Calculated properties

Within PW91, La2HgGeO6 (space group P4/mmm) (remark: doubtful: it includes the strain energy of another functional's geometry) is found to have an E_f of -1.96 eV per atom.
Within Stillinger-Weber (force field), sphalerite ZnSe ((111)-plane biaxial strain: +1%) is found to have a volume per atom of 23.0 Å³ per atom. As measured, unstrained ZnSe (F-43m) has a volume of 22.55 Å³/atom (diffraction).
Fe6CoNi (space group Amm2) (+0.5% biaxial strain in the (001) plane) was studied in EAM (force field), where its strain energy Es equals 0.579 meV/atom and its mean in-plane stress (negative in compression) equals 1.580 GPa.
Mo3Ga (space group Cmmm) was studied in revPBE, where its average DOS within approximately ±0.2 eV of the Fermi level equals 0.593 states/eV per atom and its mean magnitude of the group velocity on the Fermi surface equals 5.229 10⁵ m/s.
A two-dimensional crystal of CrCl3 was studied in revPBE, where its computed energy gap equals 1.81 eV.
Within r²SCAN, WMoTe4 (space group Pm) (remark: doubtful: it includes the strain energy of another functional's geometry) is found to have an E_f of -0.17 eV per atom.
GaAl7P8 (space group Pm) (-2% uniaxial strain along [010]) was studied in GGA-PBEsol, where its lowest q = 0 optical phonon frequency ν_opt (minus sign if imaginary) equals 87.35 cm-1, its average electronic part of the relative permittivity equals 8.657 and its orientationally averaged refractive index in the long-wavelength limit equals 2.942.
Within SevenNet-l3i5 (machine-learned potential), PtNi3Si4 (space group Pm) ((001)-plane biaxial strain: +1.5%) is found to have a strain energy Es of 3.280 meV/atom and a mean in-plane stress (negative in compression) of 2.649 GPa.
Within rev-vdW-DF2, W2Sn2S5Se3 (space group Cm) is found to have an a of 24.07 Å, a unit-cell edge length b of 3.490 Å, a c lattice constant of 6.720 Å, a density of 6.106 g cm⁻³, an average nearest-neighbor distance of 2.476 Å and a lattice angle β of the conventional cell of 105.0 deg.
HfTaC2 (space group P4/mmm) (at 15 GPa) was studied in GGA-PBEsol, where its average DOS within approximately ±0.2 eV of the Fermi level equals 0.264 states/eV per atom.
Within AM05, a two-dimensional crystal of In2Sb2S3Te3 (remark: doubtful) is found to have a valence band maximum below the vacuum level of 4.89 eV.
TiTaNbN3 (space group Pmm2) (-2% [001] uniaxial strain) was studied in DFT-LDA, where its average DOS within approximately ±0.4 eV of the Fermi level equals 0.428 states/eV per atom.
Within rev-vdW-DF2, TaNbMo2S8 (space group Imm2) (biaxially strained by +2% in the (010) plane, cell otherwise fixed) (remark: doubtful) is found to have an average DOS within approximately ±0.4 eV of the Fermi level of 0.350 states/eV per atom.
Within r²SCAN, NiMn (space group P4/mmm) (at the lattice parameters of NiPt) is found to have an average DOS within approximately ±0.2 eV of the Fermi level of 0.442 states/eV per atom, a mean magnitude of the group velocity on the Fermi surface of 5.848 10⁵ m/s, a spin polarization P close to the Fermi level of -27.73 % and a maximum site-projected spin moment of 3.687 Bohr magnetons.
Within SCAN, RbBiO2 (space group R-3m) is found to have a me* of 0.34 m₀.
MgZnSe2 (space group R3m) was studied in GGA-PBE, where its E_f equals -0.97 eV per atom.